DFT-LDA gives WMo2VS8 (space group No. 44) (-2.4% equibiaxial strain in (010)) an average volume per atom of 16.0 A^3/atom.

DFT-LDA predicts that zinc metasilicate (ZnSiO3) (space group No. 12) (uniaxially strained by +2% along [010]) has an average volume per atom of 9.3 A^3/atom. Experiment gives unstrained ZnSiO3 (C2/c) a volume of 11.05 Å³/atom (diffraction).